First-principles data

HSEsol gives KTP-type potassium germanyl phosphate a computed lowest direct bandgap of 5.87 eV, a ρ_calc of 3.77 g/cm^3 and an energy relative to competing phases of -25 meV atom⁻¹.
HSEsol gives Li2CdS2 [P-4m2, tetragonal] a computed lowest direct bandgap of 3.18 eV, a ρ_calc of 3.38 g/cm^3 and an energy relative to competing phases of 66 meV atom⁻¹.
HSE06 predicts that LaLu3O6 [P21/m] has a computed lowest direct bandgap of 4.07 eV.
r2SCAN gives Li3Fe3Te2O12 [P2, monoclinic] a computed lowest direct bandgap of 1.71 eV.
r2SCAN gives KBiO2 [C2/c, monoclinic] a computed lowest direct bandgap of 2.15 eV.
HSE06 gives Na2TiF6 (sodium hexafluorotitanate) [Fddd, orthorhombic] a computed lowest direct bandgap of 6.92 eV.
r2SCAN+rVV10 gives Ag2S4O13 [C2, monoclinic] a computed lowest direct bandgap of 3.60 eV.
HSE06+D3 predicts that matlockite (lead chlorofluoride) has a computed lowest direct bandgap of 4.62 eV, a ρ_calc of 7.29 g/cm^3 and an energy relative to competing phases of -41 meV atom⁻¹. When it is measured, the band gap is 5.2 eV (single crystal, reflection spectroscopy) and the density is 7.05 g/cm³ (tetragonal, 298 K).
HSEsol predicts that ordered ZrI1.5Br1.5 [P-62m, hexagonal] (no spin) has a computed lowest direct bandgap of 0.97 eV and a ρ_calc of 4.39 g/cm^3.
r2SCAN+rVV10 gives Ba5SiO4Cl6 [C2/c, monoclinic] a computed lowest direct bandgap of 5.34 eV.
PBE predicts that RbMnF4 [C2/m, monoclinic] has a computed lowest direct bandgap of 2.50 eV.
r2SCAN+rVV10 gives Y(CN2)I [Pmmn, orthorhombic] a computed lowest direct bandgap of 3.53 eV.
HSE06 predicts that Li3LaSb2 [P-3m1, trigonal] has a computed lowest direct bandgap of 1.12 eV.
HSE06 predicts that RbBaF3 [R-3, rhombohedral] has a computed lowest direct bandgap of 7.79 eV.
HSE06 gives NaLi2AgSe2 [Ibam] a computed lowest direct bandgap of 3.46 eV.
HSE06 predicts that BaPoO3 [R3c, rhombohedral] has a computed lowest direct bandgap of 3.36 eV and a ρ_calc of 7.41 g/cm^3.